Formula & Space group & Case & lab value & Functional & Remark & Result \\
\hline
CaCuIn4 & P21/m & neutral In-on-Cu antisite, 24-atom cell, from the pure elements & - & PBEsol & - & defect formation energy 0.96 eV \\
YAg$_2$Si$_2$ & I4/mmm & neutral Si-on-Ag antisite defect, 25 atoms/cell & - & MS-PBEl & - & density of states N(E) averaged over approximately E$_F$ ± 0.4 eV 0.284 states/eV per atom \\
Mn2SCl2 & C2/m & - & - & OFR2 & - & largest on-site spin moment 4.352 μB \\
SnGe$_3$Se$_3$Te(010) surface & Cm & film thickness 6.1 Å & - & PBEsol & - & surface energy 0.43 J/m² \\
ScNbGe(001) surface & I4/mmm & film thickness 14.8 Å & - & HSE12 & - & computed band gap 0.00 eV \\
Sr$_2$Fe$_2$OS$_2$F$_2$ & I4/mmm & - & ordered moment 3.3 μB (for Fe, give or take 0.1, taking the structure to be a non-collinear two-k one, at 12 to 20 K, by neutron diffraction, on a powder) & HSE06 & - & largest on-site spin moment 3.432 μB \\
MgScRhZn(110) surface & F-43m & film thickness 11.3 Å & - & BEEF-vdW & - & density of states N(E) averaged over approximately E$_F$ ± 0.2 eV 0.731 states/eV per atom \\
UNCl & P4/nmm & La-on-U substitution, on 1 of 8 sublattice sites & - & r2SCAN & doubtful: the cell isn't fully relaxed & density of states N(E) averaged over approximately E$_F$ ± 0.4 eV 0.621 states/eV per atom; DOS spin polarization near E$_F$ 99.93 %; total magnetization of the cell 13 μB; largest on-site spin moment 2.019 μB \\
PdNi$_2$Sn$_4$ & P-1 & - & - & PBEsol & - & density of states N(E) averaged over approximately E$_F$ ± 0.4 eV 0.404 states/eV per atom \\
Pb4SnSe2Te3 & Imm2 & (010) surface, 9.5 Å film & - & r2SCAN & - & surface energy 0.21 J/m² \\
LaY$_3$In$_2$(110) surface & Pmc2$_1$ & film thickness 14.0 Å & - & HSE12 & - & computed band gap 0.00 eV \\
HfNb$_4$N$_5$(100) surface & I4/m & film thickness 14.1 Å & - & HSE06 & - & computed band gap 0.00 eV \\
HfTi$_3$As$_2$P$_2$ & P3m1 & Se-on-P substitution (next to 6 Ti), on 1 of 8 sublattice sites & - & r²SCAN-L & - & density of states N(E) averaged over approximately E$_F$ ± 0.4 eV 0.417 states/eV per atom \\
zeta′-Au$_5$Sn & - & Fe-on-Au substitution (next to 9 Au and 3 Sn), on 1 of 20 sublattice sites & - & HSE12 & - & density of states N(E) averaged over approximately E$_F$ ± 0.4 eV 0.199 states/eV per atom; DOS spin polarization near E$_F$ -11.05 %; total magnetization of the cell 3.95 μB; largest on-site spin moment 3.724 μB \\
Ca$_2$Ni & Cmcm & - & - & r2SCAN & - & cell volume per atom 28.3 Å3/atom \\
MnPt$_4$Ni$_5$ & P4/m & - & - & HSE06 & - & density of states N(E) averaged over approximately E$_F$ ± 0.2 eV 0.453 states/eV per atom; DOS spin polarization near E$_F$ -41.07 %; largest on-site spin moment 4.140 μB \\
Al$_6$Ge$_5$ & R-3c & Ga-on-Ge substitution (6-fold site), on 1 of 30 sublattice sites & - & r2SCAN & - & a 11.43 Å; lattice constant c 11.72 Å; ⟨d$_{NN}$⟩ (dopant site, 6-fold coordination) 2.575 Å; relative change in volume per atom -0.007 % \\
HfPt$_2$S$_6$ & R-3 & - & - & PET-OMAD-S+D3(BJ) (machine-learned potential) & doubtful: it relaxed to a cell whose proportions differ from the given one's by over 8% & C$_{44}$ 27.54 GPa; Poisson's ratio (Hill) 0.289 \\
CaRhZn & Pnma & (110) surface, 11.1 Å film & - & r2SCAN & - & density of states N(E) averaged over approximately E$_F$ ± 0.2 eV 0.427 states/eV per atom \\
Ta2Nb3VC3 & P3m1 & Ti substituting for V, 1 in 4 & - & GAM & - & ΔE$_{sub}$ -0.33 eV \\
InHBr & C2/m & - & - & optB88-vdW & doubtful: it includes the strain energy of another functional's geometry & E$_{form}$ -0.59 eV per atom \\
Cs$_2$TaBr$_6$ & Fm-3m & - & - & PBEsol & - & density of states N(E) averaged over approximately E$_F$ ± 0.2 eV 1.016 states/eV per atom; G$_{VRH}$ 6.72 GPa; Hill-averaged Young's modulus 16.97 GPa; C$_{11}$ 18.34 GPa; C$_{12}$ 8.66 GPa; C$_{44}$ 8.38 GPa \\
chalcopyrite CdGeAs$_2$ & I-42d & Cr-on-Ge substitution, with 25% chromium & - & r2SCAN & - & total magnetization of the cell 2 μB; largest on-site spin moment 2.728 μB \\
TaTi$_2$C$_3$ & P-3m1 & P-on-C substitution (next to 3 Ta and 3 Ti), on 1 of 12 sublattice sites & - & HSE06 & - & density of states N(E) averaged over approximately E$_F$ ± 0.4 eV 0.195 states/eV per atom \\
Ca$_4$Bi$_2$Sb & I-42d & In-on-Bi substitution, on 1 of 8 sublattice sites & - & r2SCAN & - & density of states N(E) averaged over approximately E$_F$ ± 0.4 eV 0.197 states/eV per atom \\
KUF6 & R-3 & (11-20) surface, 11.5 Å film & - & EV93 & - & magnetic moment per atom 0.12 μB/atom \\
Zr$_2$TaNb$_2$Fe & C2/m & - & - & BEEF-vdW & - & density of states N(E) averaged over approximately E$_F$ ± 0.4 eV 0.953 states/eV per atom; formation energy referenced to the R-3m phases of Zr$_2$Nb$_3$Fe and Zr$_2$Ta$_3$Fe 0.491 meV atom⁻¹ \\
Hf$_2$Nb$_3$TiC$_6$ & C2/m & - & - & PBEsol & - & E$_{form}$ -0.82 eV per atom \\
Ti3WCu2 & P4/mmm & - & - & LDA & - & density of states N(E) averaged over approximately E$_F$ ± 0.4 eV 1.085 states/eV per atom \\
VWCr$_2$ & P4/mmm & Bi-on-W substitution, on 1 of 8 sublattice sites & - & OFR2 & - & density of states N(E) averaged over approximately E$_F$ ± 0.4 eV 0.777 states/eV per atom \\
LaY$_5$N$_6$ & C2/m & - & - & PBEsol & - & a 6.037 Å; b 10.46 Å; lattice constant c 6.030 Å \\
ZnAlNO & Pca2$_1$ & As-on-N substitution, on 1 of 8 sublattice sites & - & r2SCAN & - & ΔE$_{sub}$ 3.89 eV \\